[DFT-r2SCAN] ThSi in Fm-3m: cell volume per atom = 28 Å^3/atom; vs expt.: ThSi (Pnma): volume = 24.08 Å³/atom (diffraction)
[DFT-r2SCAN] Y5AlSe4 in I4/m, tetragonal: shear modulus G = 45 GPa, Young's modulus = 112 GPa
[r2SCAN+U] MgHgO2 in R-3m, rhombohedral: volumetric mass density = 8.00 g/cm^3, formation energy with respect to competing phases = -2 meV/atom
[DFT-r2SCAN] SmVSb3 in Pbcm, orthorhombic: compression modulus = 72 GPa
[DFT-r2SCAN] BaZr2F10(010) slab in C2/c, monoclinic: surface energy per unit area = 0.4 J/m²
[DFT-r2SCAN] LaRh3B2(20-21) slab in P6/mmm, hexagonal: surface energy per unit area = 1.5 J/m²
[the RPA on formation and cohesion (on r2SCAN's orbitals)] aluminium phosphate in P21, monoclinic: atomisation energy per atom within the random phase approximation (RPA) = 5.59 eV per atom, RPA formation energy = -2.86 eV per atom; vs expt.: AlPO4 (phase not stated): formation enthalpy = -1733.8 kJ/mol (single crystal, 298 K)
[DFT-HSE06] ZrIrSb in F-43m: computed band-gap energy = 2.1 eV; vs expt.: optical gap = 1.9 eV (diffuse reflectance)
[DFT-r2SCAN] Ba4Y2Fe2O11 in Pmc21: cell volume per atom = 16 Å^3/atom; vs expt.: volume = 15.66 Å³/atom (diffraction)
[DFT-r2SCAN] Y3Ni6Ga2 in Im-3m, cubic: magnetic moment per atom = 0.0 μ_B/atom
[r2SCAN+rVV10] rubidium trisulfide in Cmc21, orthorhombic: compression modulus = 19 GPa
[DFT-HSE06] Cu4ZrSe4 in I-42m: computed band-gap energy = 2.5 eV